DFT results

compound	space group	system	experiment	theory	remark	result
1T-SnSe2	P-3m1	temperature: 300	thermal conductivity = 0.9 W/(m K) (single crystal, along c, 300 K, laser flash)	HSE06+D3	-	lattice thermal conductivity along c at 300 K by the Boltzmann equation in HSE06 2.10 W/(m K)
Sr2ZrNbO6	P21/c	start: r²SCAN	-	G₀W₀@r2SCAN	-	quasiparticle weight Z at the Fermi level by G0W0 from r2SCAN 0.56; narrowing of the bands at the Fermi level by G0W0 from r2SCAN 9 %; occupied bandwidth by G0W0 from r2SCAN 0.59 eV
Sn4O3F2(3-1-21) slab	R3	-	-	r2SCAN+rVV10	-	surface energy 0.23 J/m²
CaAg2O4	I4_1/a	-	-	r2SCAN meta-GGA	-	formation energy -1.11 eV per atom
As2Te2S	R-3m	-	-	r2SCAN+D4	-	magnetic moment 0.00 μB per atom
Gd3O3N	R3m	-	-	HSE06 hybrid DFT	-	theoretical least direct gap 4.02 eV
ZnMnTi2O6	R3	-	-	r2SCAN+U, at 0 K, by one route	-	spontaneous polarisation 118.6 μC/cm²
YScO2S	P3m1	-	-	r2SCAN meta-GGA	-	magnetic moment 0.00 μB per atom
MgGa2Al4SiN8	Pm	-	-	HSE06 hybrid DFT	-	theoretical band gap 4.39 eV
K4Zn2Sn12Ge9	P42/mmc	(210) surface	-	r2SCAN meta-GGA	may be polar	surface energy 0.67 J/m²
PbCu2O2	C2/c	temperature: 300, mass of: Pb, mass: 137.3	-	Boltzmann equation in r2SCAN+U, with Pb's mass set to 137.3	-	share of the lattice thermal conductivity that is tunnelling between modes at 300 K by the Boltzmann equation in r2SCAN+U, with one element's mass changed 6.09 %; share of the heat-carrying phonons' scattering that is by four-phonon collisions at 300 K by the Boltzmann equation in r2SCAN+U, with one element's mass changed 22.5 %; free path beyond which half of the heat is carried at 300 K by the Boltzmann equation in r2SCAN+U, with one element's mass changed 14.1 nm; lattice thermal conductivity along a at 300 K by the Boltzmann equation in r2SCAN+U, with one element's mass changed 3.59 W/(m K); lattice thermal conductivity along b at 300 K by the Boltzmann equation in r2SCAN+U, with one element's mass changed 2.61 W/(m K); lattice thermal conductivity along c at 300 K by the Boltzmann equation in r2SCAN+U, with one element's mass changed 2.77 W/(m K)
Mg2Zn	Pnnm	-	-	r2SCAN meta-GGA	-	width of the hyperbolic range of photon energy 0.00 eV; chroma C* 0.0; lightness L* 95; redness a* 0.00; yellowness b* 0.0; least plasma energy over polarisations 6.30 eV
GaAl3	R-3m	-	-	r2SCAN meta-GGA	-	volume 16.1 Å³ per atom
GdAlB2O6	R-3	temperature: 300	-	Boltzmann equation in PET-OMat, on a structure that the potential relaxed and DFT didn't	-	mean lattice thermal conductivity at 300 K by the Boltzmann equation in a learned potential 6.49 W/(m K); lattice thermal conductivity in its best direction at 300 K by the Boltzmann equation in a learned potential 6.50 W/(m K); lattice thermal conductivity in its worst direction at 300 K by the Boltzmann equation in a learned potential 6.49 W/(m K); ratio of the best direction's lattice thermal conductivity to the worst's at 300 K by the Boltzmann equation in a learned potential 1.00; mean lattice thermal conductivity with one isotope of each element at 300 K by the Boltzmann equation in a learned potential 6.57 W/(m K); mean width of the phonons, as a share of their frequency, at 300 K by the Boltzmann equation in a learned potential 1.97 %
Cu2ZnTi2Ta2O12	Pnn2	-	-	r2SCAN+U	-	bulk modulus 223 GPa
ordered PbSb0.25P0.75	P-3	-	-	r2SCAN+rVV10	-	formation energy -0.04 eV per atom
ordered Sn0.5Ge0.5Te	R3m	temperature: 300	-	Boltzmann equation in PET-MAD, on a structure that the potential relaxed and DFT didn't	-	mean lattice thermal conductivity at 300 K by the Boltzmann equation in a learned potential 1.64 W/(m K); lattice thermal conductivity in its best direction at 300 K by the Boltzmann equation in a learned potential 1.88 W/(m K); lattice thermal conductivity in its worst direction at 300 K by the Boltzmann equation in a learned potential 1.16 W/(m K); ratio of the best direction's lattice thermal conductivity to the worst's at 300 K by the Boltzmann equation in a learned potential 1.63; mean lattice thermal conductivity with one isotope of each element at 300 K by the Boltzmann equation in a learned potential 1.66 W/(m K); mean width of the phonons, as a share of their frequency, at 300 K by the Boltzmann equation in a learned potential 2.89 %
Na2PdH4	P4/mmm	-	-	r2SCAN+rVV10	-	formation energy -0.31 eV per atom
Cd2In6Sn2AsP9	P1	-	-	r2SCAN+rVV10	-	volume 25.6 Å³ per atom
Ca7YPd8	Pmm2	-	-	r2SCAN meta-GGA	-	volume 23.0 Å³ per atom
Cd2ZnS3	Imm2	-	-	r2SCAN meta-GGA	-	volume 23.2 Å³ per atom
Ga2SnS3	P3m1	-	-	an independent-particle absorption spectrum (r2SCAN+rVV10, shifted to HSE06's gap)	-	theoretical height of the onset of absorption above the band gap 0.76 eV; birefringence at 589 nm 0.164; refractive index at 589 nm 2.79
CuGeP2	Pmc2_1	-	-	r2SCAN meta-GGA	-	formation energy -0.07 eV per atom
AgInSnSe4	I-4	-	-	r2SCAN+rVV10	-	volume 27.7 Å³ per atom
W2CuAl4Si	P-4m2	-	-	r2SCAN meta-GGA	-	volume 14.1 Å³ per atom
PtTe2	R-3m	-	-	r2SCAN+rVV10	-	shear modulus 19 GPa; Young's modulus 50 GPa
Zr3NbNi2	Fd-3m	-	-	r2SCAN meta-GGA	-	shear modulus 38 GPa; Young's modulus 103 GPa
Ag2PdO3(11-23) slab	R3c	-	-	r2SCAN meta-GGA	may be polar	surface energy 0.89 J/m²
Rb7Na3Er4(IO3)F21	R3	-	-	r2SCAN+rVV10	-	formation energy -3.39 eV per atom
BaHgGeS4	Ama2	-	-	r2SCAN+rVV10	-	volume 26.5 Å³ per atom
Lu2MoO6(013) slab	P2/c	-	-	r2SCAN+U	-	surface energy 0.92 J/m²
AlTa3O6	P6_322	temperature: 300	-	r2SCAN meta-GGA	-	lattice thermal conductivity along c at 300 K by the Boltzmann equation in r2SCAN 12.01 W/(m K)